HSE06+D3 gives Te2I (C2/m) a lattice constant a of 14.87 Å, a lattice constant b of 4.131 Å, a lattice constant c of 8.584 Å, a density of 5.361 g/cm³, a mean distance to the nearest neighbour of 2.924 Å and a β of the conventional cell of 116.1 °. Experimentally, Te2I (Pnma) has a density of 5.86 g/cm³ (single crystal, observed density, direct density measurement).
r2SCAN meta-GGA predicts that SnS2 (Fd-3m) has a lattice constant a of 10.43 Å, a density of 4.281 g/cm³ and a mean distance to the nearest neighbour of 2.577 Å. In experiments on SnS2 (berndtite, P-3m1), the density is 4.5 g/cm³ (synthetic).
HSE06+D3 predicts that HgCl2 (#62) (+1.5% (100) biaxial strain) has a lattice constant a of 12.77 Å, a lattice constant c of 4.494 Å, a density of 5.015 g/cm³, a mean distance to the nearest neighbour of 2.291 Å, a shortest distance from Hg to its first shell of neighbours of 2.289 Å and a longest distance from Hg to its first shell of neighbours of 2.294 Å. In the lab, HgCl2 (Pnma) shows a = 12.776, b = 5.986, c = 4.333 Å (on the paper's own axes). In the lab, unstrained HgCl2 (Pnma) shows a density of 5.4 g/cm³ (298 K).
r2SCAN meta-GGA predicts that Os2PO5 (#141) has a lattice constant a of 5.426 Å, a lattice constant c of 12.77 Å, a density of 8.682 g/cm³, a mean distance to the nearest neighbour of 1.742 Å, a shortest distance from P to its first shell of neighbours of 1.530 Å and a longest distance from P to its first shell of neighbours of 1.530 Å.
r2SCAN meta-GGA predicts that BaPb3 (#166) (+1.6% (0001) biaxial strain) has a lattice constant a of 7.541 Å, a lattice constant c of 25.57 Å, a density of 9.008 g/cm³, a mean distance to the nearest neighbour of 3.394 Å, a shortest distance from Pb to its first shell of neighbours of 3.201 Å and a longest distance from Pb to its first shell of neighbours of 4.340 Å. Experiment gives unstrained BaPb3 (Mg3In type, R-3m) a density of 9.62 g/cm³ (single crystal, X-ray density, single-crystal X-ray diffraction). Experiment gives unstrained BaPb3 (hR9, R-3m) a = 7.287, c = 25.77 Å.
DFT (PBEsol) gives a free-standing 2D crystal of GeSb2Te4 a lattice constant a of 4.181 Å, a mean distance to the nearest neighbour of 2.944 Å, a height between the outermost atoms of 10.91 Å, a shortest distance from Ge to its first shell of neighbours of 2.793 Å and a longest distance from Ge to its first shell of neighbours of 2.793 Å.
r2SCAN meta-GGA gives CrOs3 (#59) a lattice constant a of 4.257 Å, a lattice constant b of 5.396 Å, a lattice constant c of 4.679 Å, a density of 19.24 g/cm³ and a mean distance to the nearest neighbour of 2.623 Å.
HSE06+D3 gives Bi3SbSe2Te4 (#6) (+1% (010) biaxial strain) a lattice constant a of 7.462 Å, a lattice constant b of 4.244 Å, a lattice constant c of 10.60 Å, a density of 7.209 g/cm³, a mean distance to the nearest neighbour of 2.994 Å and a shortest distance from Se to its first shell of neighbours of 3.020 Å.
r2SCAN meta-GGA gives K2LaRuO6 (#225) a lattice constant a of 8.489 Å, a density of 4.498 g/cm³ and a mean distance to the nearest neighbour of 2.153 Å.
r2SCAN+D3(BJ) gives C10H6F6N2O2 (P-1) (at 6 GPa) a lattice constant a of 4.926 Å, a lattice constant b of 4.579 Å, a lattice constant c of 9.308 Å, a density of 2.377 g/cm³, a mean distance to the nearest neighbour of 1.192 Å and a shortest distance from C to its first shell of neighbours of 1.071 Å. In the lab, C10H6F6N2O2 (P-1) shows a = 5.09, b = 5.416, c = 10.141 Å (single crystal, 294 K, single-crystal diffraction, on the paper's own axes).
r2SCAN meta-GGA gives KRbCd2Ir2Cl12 (#5) (ε_[100] = +2%, uniaxial) a lattice constant a of 15.82 Å, a lattice constant b of 11.31 Å, a lattice constant c of 6.510 Å, a density of 3.654 g/cm³, a mean distance to the nearest neighbour of 2.485 Å and a shortest distance from Rb to its first shell of neighbours of 3.226 Å.
r2SCAN meta-GGA predicts that Ru3OsTe4Se4 (#12) (ε_[100] = -0.75%, uniaxial) has a lattice constant a of 10.24 Å, a lattice constant b of 7.882 Å, a lattice constant c of 7.860 Å, a density of 8.714 g/cm³, a mean distance to the nearest neighbour of 2.538 Å and a shortest distance from Os to its first shell of neighbours of 2.502 Å.
DFT (PBEsol) predicts that Cs4CrGeBr12 (#166) has a lattice constant a of 7.475 Å, a lattice constant c of 36.68 Å, a density of 4.533 g/cm³, a mean distance to the nearest neighbour of 2.751 Å, a shortest distance from Cr to its first shell of neighbours of 2.454 Å and a longest distance from Cr to its first shell of neighbours of 2.454 Å.
r2SCAN meta-GGA predicts that hcp Cu (#194) (+3% (0001) biaxial strain) has a lattice constant a of 2.610 Å, a lattice constant c of 4.047 Å, a density of 8.843 g/cm³, a mean distance to the nearest neighbour of 2.523 Å, a shortest distance from Cu to its first shell of neighbours of 2.523 Å and a longest distance from Cu to its first shell of neighbours of 2.610 Å. Experimentally, unstrained Cu (fcc, Fm-3m) has a density of 8.9 g/cm³ (298 K).
DFT (PBEsol) gives tetragonal WO3 (#130) (ε_[001] = +0.75%, uniaxial) a lattice constant a of 5.264 Å, a lattice constant c of 7.892 Å, a density of 7.042 g/cm³, a mean distance to the nearest neighbour of 1.835 Å, a shortest distance from O to its first shell of neighbours of 1.768 Å and a longest distance from O to its first shell of neighbours of 1.902 Å. In the lab, unstrained WO3 (P21/c) shows a density of 7.27 g/cm³ (X-ray density). In the lab, unstrained WO3 (P4/ncc) shows a = 5.288, c = 7.863 Å (diffraction).
HSE06 hybrid DFT predicts that Al2Ga2S5Se (#5) (+1.5% (001) biaxial strain) has a lattice constant a of 10.85 Å, a lattice constant b of 6.205 Å, a lattice constant c of 6.658 Å, a density of 3.886 g/cm³, a mean distance to the nearest neighbour of 2.407 Å and a shortest distance from Se to its first shell of neighbours of 2.536 Å.
r2SCAN+D3(BJ) gives As8Te3 (#166) a lattice constant a of 3.883 Å, a lattice constant c of 61.02 Å, a density of 6.142 g/cm³, a mean distance to the nearest neighbour of 2.676 Å, a shortest distance from Te to its first shell of neighbours of 2.780 Å and a longest distance from Te to its first shell of neighbours of 2.945 Å.
r2SCAN meta-GGA predicts that Ag4Cu5Al3 (P3m1) has a lattice constant a of 4.296 Å, a lattice constant c of 10.66 Å, a density of 8.090 g/cm³ and a mean distance to the nearest neighbour of 2.593 Å.
HSE06+D3 predicts that C16H8F6O6S2 (#2) (at 1 gigapascals) has a lattice constant a of 5.739 Å, a lattice constant b of 8.363 Å, a lattice constant c of 9.446 Å, a density of 1.961 g/cm³, a mean distance to the nearest neighbour of 1.248 Å and a shortest distance from H to its first shell of neighbours of 1.079 Å. As measured, C16H8F6O6S2 (P-1) has a = 5.801, b = 8.592, c = 9.705 Å (single crystal, 100 K, single-crystal X-ray diffraction, on the paper's own axes).
r2SCAN meta-GGA predicts that Ag7Zn3 (#12) has a lattice constant a of 9.550 Å, a lattice constant b of 2.882 Å, a lattice constant c of 12.04 Å, a density of 9.684 g/cm³, a mean distance to the nearest neighbour of 2.761 Å and a β of the conventional cell of 100.1 °.
HSE06 hybrid DFT predicts that Ga4BP5 (#160) (at 9 gigapascals) has a lattice constant a of 3.635 Å, a lattice constant c of 45.08 Å, a density of 4.293 g/cm³, a mean distance to the nearest neighbour of 2.187 Å, a shortest distance from Ga to its first shell of neighbours of 2.262 Å and a longest distance from Ga to its first shell of neighbours of 2.298 Å.
DFT (PBEsol) predicts that Hf8Co4SnSb3 (#8) has a lattice constant a of 11.22 Å, a lattice constant b of 7.370 Å, a lattice constant c of 8.000 Å, a density of 11.84 g/cm³, a mean distance to the nearest neighbour of 2.587 Å and a β of the conventional cell of 114.4 °.
HSE06 hybrid DFT predicts that NaHg2GaS4 (#121) (+1.5% (001) biaxial strain) has a lattice constant a of 6.174 Å, a lattice constant c of 10.37 Å, a density of 5.228 g/cm³, a mean distance to the nearest neighbour of 2.415 Å, a shortest distance from Na to its first shell of neighbours of 2.748 Å and a longest distance from Na to its first shell of neighbours of 2.748 Å.
HSE06 hybrid DFT gives K2LaYO4 (#10) a lattice constant a of 6.209 Å, a lattice constant b of 3.578 Å, a lattice constant c of 6.565 Å, a density of 4.438 g/cm³, a mean distance to the nearest neighbour of 2.459 Å and a β of the conventional cell of 108.4 °.